[r2SCAN+D3(BJ)] GaSe, 2D sheet, two layers, parallel, Se over Ga: binding energy of the two layers = 0.253 J/m²
[DFT (r2SCAN)] ZrWN2 in P-6m2: volume = 12.8 Å³/atom
[DFT-PBE] HfSeTe, 2D sheet, two layers, parallel, Te over Hf (remark: doubtful): work function = 4.84 eV
[DFT (r2SCAN)] CPb2Si in P-4m2: density of states within about 0.4 eV of the Fermi level = 0.218 states/eV per atom
[DFT-PBE] Sc2CdHgIn2C4 in P-4m2, 1 + 1 superlattice: density = 6.445 g/cm³, mean distance to the nearest neighbour = 2.412 Å, lattice constant a = 3.941 Å, lattice constant c = 11.29 Å, mean distance from Cd to its 10 nearest neighbours = 2.664 Å, mean distance from Hg to its 10 nearest neighbours = 2.680 Å
[HSEsol] S2Sn, 2D sheet, two layers, parallel, S over Sn: calculated band gap = 2.07 eV
[DFT (LDA)] GaSSbSe2, 2D sheet, two layers, turned 180°, Se over Sb: calculated smallest direct gap = 0.853 eV
[DFT-PBEsol] Al4AsBi2Sb in P-4m2, 1 + 1 superlattice: hole mass (harmonic mean over directions) = 0.072 m_e, shear modulus (Hill average) = 27.32 GPa, Young's modulus (Hill average) = 69.72 GPa, elastic constant C11 = 94.85 GPa, elastic constant C12 = 22.12 GPa, elastic constant C13 = 39.13 GPa
[DFT-PBE] C2N2Nb3Ta in Pmm2, 1 + 1 superlattice: mean distance from C to its 6 nearest neighbours = 2.222 Å
[DFT (r2SCAN)] AgCu2In in P4/mmm: density of states within about 0.4 eV of the Fermi level = 0.263 states/eV per atom
[SevenNet-l3i5 (machine-learned potential)] AlLiS2 in P3m1: formation energy = -1.15 eV/atom
[DFT (r2SCAN)] SSeSr in Cmme, 2 + 2 superlattice: hole mass (harmonic mean over directions) = 0.843 m_e
[DFT-PBEsol] InGaSb2 in P3m1, 3 + 3 superlattice: formation energy = -0.07 eV/atom
[DFT (r2SCAN)] Pb2Cd2Se2TeS in Pc, 2 + 2 superlattice: hole mass (harmonic mean over directions) = 0.665 m_e
[PET-OMAD-S (machine-learned potential)] HfS8SiTi2 in Pmma, 2 + 2 superlattice: formation energy = -1.09 eV/atom
[PBE0@PBE] MgO2Zn in P-4m2: calculated band gap = 4.48 eV [experiment: MgO2Zn (alloy, P63mc): band gap = 4.5 eV (film)]
[DFT (r2SCAN)] TaNbW2C2N2 in Pmm2, 3 + 3 superlattice: formation energy = -0.76 eV/atom
[DFT-PBEsol] AgAlSeS in P-4, 2 + 2 superlattice: calculated band gap = 1.48 eV
[DFT-PBEsol] FePdPt2 in P4/mmm: formation energy = -0.15 eV/atom
[DFT (LDA)] AlGaInO6Sc in R3, 1 + 1 superlattice: volume = 10.3 Å³/atom
[DFT-PBEsol] MoWSi4 in P4/mmm, 1 + 1 superlattice: volume = 13.4 Å³/atom
[HSE06@PBE] Ga2SeTe, 2D sheet, two layers, parallel, Se over a hollow: calculated band gap = 1.57 eV
[DFT-PBEsol] ClNTh in P4/nmm: calculated band gap = 2.25 eV [experiment: band gap = 3.79 eV (UV-vis diffuse reflectance)]
[DFT-PBEsol] AlGaSb2 in P3m1: density = 4.881 g/cm³, mean distance to the nearest neighbour = 2.655 Å, lattice constant a = 4.330 Å, lattice constant c = 7.129 Å, mean distance from Al to its 4 nearest neighbours = 2.663 Å
[DFT-PBEsol] AlGaN4Sc2 in P2/m, 2 + 2 superlattice: electron effective mass = 0.37 m_e
[DFT-PBEsol] Ge4S2SeTe in Pm, 3 + 3 superlattice: formation energy = -0.22 eV/atom
[DFT-PBEsol] AgTaO3 in R-3c: volume = 12.0 Å³/atom [experiment: AgTaO3 (R3c): volume = 12.10 Å³/atom (diffraction)]
[DFT (LDA)] SSeTi, 2D sheet, two layers, parallel, S over Ti: density of states within about 0.2 eV of the Fermi level = 0.267 states/eV per atom
[DFT-PBEsol] MgSe4Sn2Zn in Pm, 2 + 2 superlattice: volume = 26.6 Å³/atom
[HSE06@PBE] layered hexagonal AlN: calculated band gap = 4.52 eV [experiment: AlN (P63mc): band gap = 6.3 eV (direct)]
[PET-OMat-S (machine-learned potential)] AlIn2Sb3 in P3m1: formation energy = -0.11 eV/atom
[DFT-PBEsol] AlAs4GaIn4Sb2 in P3m1, 2 + 2 superlattice: density = 5.355 g/cm³, mean distance to the nearest neighbour = 2.577 Å, lattice constant a = 4.323 Å, lattice constant c = 42.12 Å, mean distance from Al to its 4 nearest neighbours = 2.601 Å, mean distance from Ga to its 4 nearest neighbours = 2.598 Å